## MoPtB2 (Pnma), on the lattice of MoNiB2
DFT (PBEsol) results
calculated band gap: 0.0 eV

## tungsten germanide W5Ge (Cmmm, No. 65), lattice fixed to that of V5Ge
BEEF-vdW results
density of states within about 0.2 eV of the Fermi energy: 0.624 states/eV per atom

## lithium barium iron nitride LiBa2Fe2N3 (C2/c, No. 15)
HSE06 hybrid DFT results
net spin moment: 0.0 μB/atom

## InGa3Al4N8 (P3m1)
DFT (PBEsol) results
electron effective mass: 0.28 m_e

## CaCoNi2Ga4 (R-3m)
AM05 results
density of states within about 0.2 eV of the Fermi energy: 0.540 states/eV per atom

## Sr2GeO4 (Fddd), -0.8% uniaxial strain along [100]
PET-OMAD-S+D3(BJ) (machine-learned potential) results
atomic volume: 15 Å3/atom

## intermetallic ScRuZn5 (P4/mmm, No. 123), -1.2% biaxial strain parallel to (001)
r2SCAN meta-GGA results
εzz (z normal to the (001) plane): 1.644 %

## scandium disilicide (I41/amd, No. 141)
r2SCAN+D3(BJ) results
atomic volume: 17 Å3/atom
measured: ScSi2 (P6/mmm): volume = 15.02 Å³/atom (diffraction)

## VNiCl4I2 (C2/m, No. 12)
r2SCAN+rVV10 results
spin polarization around the Fermi energy: 99.99 %
maximum local spin moment: 1.595 μ_B

## intermetallic Be12V (I4/mmm, No. 139)
r2SCAN meta-GGA results
net spin moment: 0.0 μB/atom

## intermetallic Mn3CoPd2 (P4/mmm, No. 123)
PET-OMat-S (machine-learned potential) results
formation energy per atom: -0.1 eV/atom

## ruthenium palladium arsenide RuPdAs (F-43m, No. 216)
WC results
remark: doubtful: it includes the strain energy of another functional's geometry
formation energy per atom: -0.1 eV/atom